DFT results

Hf3Ir2Pt13Sn2 (space group No. 99) by PBE => calculated band gap 0.0 eV
NaTiVO4 (space group No. 4), element: Na by r²SCAN+U => mean Na extraction potential from full to zero Na content 2.78 V
Au2P5 (space group C2/m) by r²SCAN => calculated band gap 0.3 eV
RhSCl (space group No. 11) by r²SCAN+rVV10 => calculated minimum direct band gap 1.12 eV
NaLiSe (space group Pnma) by r²SCANh => calculated minimum direct band gap 3.82 eV, crystallographic density Dx 3.10 g/cm³, ΔE vs. competing phases -12 meV per atom
LiCu3Se3 (space group R-3m) by r²SCAN => ΔHf -0.4 eV/atom
CH3PBr2 (space group Cm) by r²SCAN+D4 => V/N 20 A^3/atom
K2Ba2Te2O9 (space group No. 164) by HSE06 => calculated minimum direct band gap 1.17 eV
NaCuNiF6 (space group No. 149) by r²SCAN+U => ΔHf -2.2 eV/atom
Se10I2 (space group No. 5) by r²SCAN+rVV10 => V/N 29 A^3/atom
Zr3Ni4As4 (space group No. 121) by r²SCAN => net magnetization 0.0 μB per atom
NaLi2AlF6 (space group No. 86) by PBE0 => V/N 10 A^3/atom
PtSnBr6Cl2 (space group P1) by HSE06 => calculated minimum direct band gap 2.32 eV
CoB2O4 (space group No. 82), double counting: following, kelvin: 600 by PBEsol+DMFT at 600 K => magnetic-ion character at the poorer band edge in DMFT, set to 0 if gapless or if a wide band determines the gap 88 %, average long-lived magnetic moment of the Co atoms from DMFT 2.9 Bohr magnetons
Mn2Co2PdSb (space group P-3m1) by r²SCAN => V/N 14 A^3/atom
Cs4Mn3Br12 (space group No. 166) by r²SCAN+U => V/N 34 A^3/atom
double perovskite Ca2FeReO6 by r²SCAN => maximum atomic magnetic moment μ_max 3.74 Bohr magnetons, Js 0.00 T, FM stabilisation energy against the most favourable competing order -73 meV per magnetic atom [measured: ordered moment 4.2 μB (monoclinic double perovskite, low-temperature phase 2, for Fe, 2 K, neutron powder diffraction), saturation moment per atom 0.22 μB (double perovskite, 4.2 K, at 5 T)]
O (space group C2/m) by r²SCAN => V/N 12 A^3/atom
monoclinic TiO, ISPIN = 1 by r²SCAN+U => B0 209 GPa
cubic NaWO3 by r²SCAN => net magnetization 0.0 μB per atom
Ir4Pd2P3 (space group No. 139) by r²SCAN => net magnetization 0.0 μB per atom
NaPrMn2O6 (space group No. 155) by HSE06 => crystallographic density Dx 5.94 g/cm³
RbInH2 (space group No. 63) by r²SCAN => calculated band gap 1.2 eV
MnF2 (space group P21/c) by a study of an altermagnet's splitting in HSE06 (with r²SCAN+U's k-mesh correction) (remark: from a coarse k-mesh) => mean altermagnetic spin-splitting energy calculated with the HSE06 hybrid functional 0.024 eV